At the PET-OMat-S (machine-learned potential) level, Ti7C3N4 (I4mm) (+3% biaxial strain in the (001) plane) shows a strain energy per atom of 28.12 meV/atom and a mean biaxial stress (tension positive) of 14.32 GPa.
At the PBE+D3 level, ordered Na$_{0.8}$Li$_{0.2}$F (R$\bar{3}$m, no. 166) (uniaxially strained by +1% along [0001], zero transverse strain) shows a calculated minimum direct band gap of 6.452 eV.
At the PET-MAD-S 1.6 (machine-learned potential) level, AlGaSe$_3$ (C2/m, no. 12) (at 0.5 gigapascals) shows a mean atomic volume of 22.3 Å^3/atom.
According to MACE-MPA-0 (machine-learned potential), PbAg$_2$ (P6/mmm, no. 191) has a mean atomic volume of 23.1 Å^3/atom.
According to DFT-PBE, Ta$_2$O$_5$ (C2/m, no. 12) (under biaxial strain of -1.5% in the (001) plane) (remark: doubtful) has a reciprocal of the direction-averaged inverse hole effective mass of 1.067 m₀.
At the GW (G0W0@PBE) level, AlGa$_2$As$_3$ (P3m1, no. 156) (-1% uniaxial strain parallel to [11$\bar{2}$0]) shows a calculated minimum direct band gap of 1.170 eV.
According to PET-OMAD-S (machine-learned potential), MnP-type PdSi (Pnma) (+2.4% biaxial strain in the (010) plane) has a mean atomic volume of 14.7 Å^3/atom. In experiments on unstrained PdSi (Pnma), the volume is 14.51 Å³/atom (diffraction).
According to DFT-PBE, ordered NiPtGe$_{0.5}$Si$_{1.5}$ (Pm, no. 6) (at 2.5 gigapascals) has a DOS near E$_F$ (about ±0.4 eV) of 0.293 states/eV per atom.
At the DFT-PBE level, zinc-blende Si$_{0.5}$Ge$_{0.5}$ (F$\bar{4}$3m, no. 216) shows an arithmetic mean of the Voigt and Reuss shear moduli of 55.32 GPa, an isotropic Young's modulus in the Voigt–Reuss–Hill (VRH) scheme of 133.1 GPa and a relative energy vs. the P63mc polymorph of -10.23 meV/atom.
According to DFT-PBEsol, ZnAuAlO4 (R3m) has a ΔH$_f$ of -1.40 eV/atom.
According to PBE+U, BaFe2P2O8 (P-1) has a mean atomic volume of 12.9 Å^3/atom.
According to rVV10, Nb$_2$ScAgO$_7$ (I$\bar{4}$m2, no. 119) (at 2.5 gigapascals) has a mean atomic volume of 14.1 Å^3/atom.
At the DFT (LDA) level, AlScO$_3$ (R32, no. 155) (at 2 gigapascals) shows an electron effective mass m* of 1.77 m₀.
At the DFT-PBEsol level, AlScYN$_3$ (P3m1, no. 156) (lattice parameters set to YScGaN$_3$ values) shows a bulk modulus B$_0$ of 178 GPa.
According to DFT-PBE, RuAu4 (R-3m) (+0.75% biaxial strain in the (0001) plane) has a mean atomic volume of 17.2 Å^3/atom.
At the DFT-PBEsol level, Mo$_3$TiN$_4$ (P$\bar{6}$m2, no. 187) shows a DOS near E$_F$ (about ±0.2 eV) of 0.443 states/eV per atom.